Computed values

Compound & Space group & Case & Functional & Remark & Result & measured \\
\hline
SnCGeSi$_{5}$ & Pmm2 & - & DFT-HSE06 & - & hardness (Vickers, empirical estimate) 9.698 GPa; v$_{L}$ (polycrystal) 6.924 km/s; polycrystalline transverse sound velocity 4.137 km/s; Debye characteristic temperature from elastic data 510.7 K & - \\
CdZn2STe2 & C222 & - & SOGGA & - & density of states within about 0.2 eV of the Fermi energy 0.017 states/eV per atom & - \\
AlSnS$_{2}$ & R$\bar{3}$m & - & DFT-HSE06 & doubtful: it includes the strain energy of another functional's geometry & formation energy per atom -0.80 eV/atom & - \\
NbSi$_{3}$C$_{4}$ & Cm & - & MACE-MPA-0 (machine-learned potential) & - & volume 11.5 Å^3/atom & - \\
YZrInGa & P4mm & - & TPSS & - & theoretical band gap E$_{g}$ 0.00 eV & - \\
HfTi$_{2}$Ru$_{3}$Al$_{6}$ & Imm2 & - & DFT-r2SCAN & - & length of lattice vector a 4.360 angstrom; unit-cell parameter b 13.08 angstrom; unit-cell edge length c 6.214 angstrom; volumetric mass density 6.931 g/cm3; mean nearest-neighbour (NN) spacing 2.638 angstrom & - \\
Fe$_{2}$Ni$_{3}$Ag & P4/mmm & - & DFT (LDA) & doubtful: it includes the strain energy of another functional's geometry & formation energy per atom 0.10 eV/atom & - \\
baddeleyite-type TaNO & - & - & PBE0+SOC & - & theoretical E$_{g}$ (direct) 4.083 eV & smallest direct gap 2.67 eV (powder, optical) \\
Sr$_{2}$RuAgSi$_{2}$ & P$\bar{4}$m2 & - & DFT-PBEsol & - & bulk elastic modulus 28 GPa & - \\
ScIn2AlN4 & Amm2 & at 5 GPa & DFT-r2SCAN & - & volume 13.5 Å^3/atom & - \\
W$_{5}$Mo & P$\bar{3}$m1 & - & DFT-HSE06 & - & density of states within about 0.2 eV of the Fermi energy 0.319 states/eV per atom & - \\
Hf$_{3}$SnO$_{8}$ & P$\bar{4}$3m & - & DFT-PBEsol & - & volume 10.9 Å^3/atom & - \\
LiCaYF$_{6}$ & P3 & - & DFT-r2SCAN & - & lowest optical-branch frequency at the BZ center (negative for an imaginary mode) 143.5 cm⁻¹; average high-frequency dielectric constant 2.358; long-wavelength refractive index n$_{∞}$ averaged over polarisation directions 1.536; birefringence (n$_{e}$ − n$_{o}$) 0.016 & - \\
MgLaPt2P2 & P-3m1 & - & DFT-PBEsol & - & density of states within about 0.2 eV of the Fermi energy 0.270 states/eV per atom; G$_{VRH}$ 35.28 GPa; isotropic Young's modulus in the Voigt–Reuss–Hill (VRH) scheme 95.94 GPa; C11 243.5 GPa; C12 139.9 GPa; C13 67.10 GPa & - \\
Ti2PtS4Se2 & P3m1 & - & r²SCAN+D3(BJ) & without LO-TO splitting & highest phonon wavenumber at q = 0 (without LO–TO splitting) 373 cm⁻¹ & - \\
PbGe$_{4}$Si & P3m1 & - & DFT-r2SCAN & - & volume 25.1 Å^3/atom & - \\
LaCo2SnSi & I4mm & - & DFT-PBEsol & - & formation energy per atom -0.56 eV/atom & - \\
AgSnBi & F$\bar{4}$3m & - & DFT-r2SCAN & - & lowest optical-branch frequency at the BZ center (negative for an imaginary mode) 40.03 cm⁻¹ & - \\
Ag$_{4}$TiTe$_{4}$ & I$\bar{4}$2m & biaxial ε$_{∥}$ = -4.5%, (110) plane & DFT-r2SCAN & - & strain perpendicular to the (110) plane 4.306 % & - \\
Ag$_{3}$SeF & R3 & - & DFT-r2SCAN & - & theoretical band gap E$_{g}$ 0.64 eV & - \\
gamma-Ge$_{3}$N$_{4}$ & - & +2% strain applied along the [001] axis & PET-OMAD-S (machine-learned potential) & - & volume 10.0 Å^3/atom & - \\
LaBiO$_{2}$I$_{2}$ & P4mm & - & SevenNet-l3i5+D3(BJ) (machine-learned potential) & - & bulk elastic modulus 29 GPa & - \\
HfTi$_{2}$N$_{2}$ & Immm & - & DFT-r2SCAN & - & maximum distance from Ti to its first-shell neighbors 2.098 angstrom & - \\
ZrAg$_{2}$In & P4mm & - & DFT-HSE06 & - & volume 19.9 Å^3/atom & - \\
K2SeCl4 & I4/mmm & - & DFT-PBEsol & - & C33 22.06 GPa; C44 5.71 GPa; Poisson's ratio (Hill) 0.262; v$_{L}$ (polycrystal) 3.042 km/s; polycrystalline transverse sound velocity 1.727 km/s; Debye characteristic temperature from elastic data 185.3 K & - \\
MgRhCuZn & Pmmm & - & optB86b-vdW & - & density of states within about 0.2 eV of the Fermi energy 0.278 states/eV per atom; Fermi-surface average of v$_{F}$ 6.622 10⁵ m/s & - \\
NaH$_{2}$N & P$\bar{4}$2$_{1}$m & biaxial ε$_{∥}$ = -1%, (001) plane & PET-OMat-S+D3(BJ) (machine-learned potential) & - & volume 9.4 Å^3/atom & unstrained NaH2N (Fddd): volume 11.79 Å³/atom (diffraction) \\
CsSrTlCl$_{6}$ & P312 & - & HISS & - & theoretical E$_{g}$ (direct) 4.343 eV & - \\
BaCu$_{2}$O$_{3}$ & Cmmm & - & MACE-MPA-0 (machine-learned potential) & - & formation energy per atom -1.41 eV/atom & - \\
AgZnCl$_{3}$ & Cmc2$_{1}$ & - & HSE06+D3(BJ) & - & lowest optical-branch frequency at the BZ center (negative for an imaginary mode) 17.60 cm⁻¹ & - \\
B$_{4}$AsP$_{3}$ & Cm & - & DFT-r2SCAN & - & static dielectric constant ε$_{0}$ 8.9 & - \\
Na$_{2}$HfSeO$_{6}$ & R$\bar{3}$ & - & DFT-r2SCAN & without LO-TO splitting & highest phonon wavenumber at q = 0 (without LO–TO splitting) 866 cm⁻¹ & - \\